Simulation summary

Crystal; Symmetry; expt.; Method; V/N [Å³/atom]
Y8Sb3Te4; C2/m; -; r2SCAN+rVV10; 30.2
C11H14BrNO3S; P-1; -; r2SCAN+rVV10; 9.9
AuIrS2; C2/c; -; r2SCAN; 18.7
In3UBr2Cl6; C2/m; -; r2SCAN+U; 32.3
cesium sodium plutonium bromide Cs3NaPu2Br9; P-3m1; -; r2SCAN+rVV10; 37.9
lithium magnesium iridium oxide Li2MgIrO4; P2/m; -; r2SCAN; 9.3
thallium copper rhodium chloride TlCuRhCl6; C2; -; r2SCAN+rVV10; 25.5
neptunium(IV) selenite (Np(SeO3)2); P21/c; volume 14.45 Å³/atom (296 K, diffraction); r2SCAN; 14.8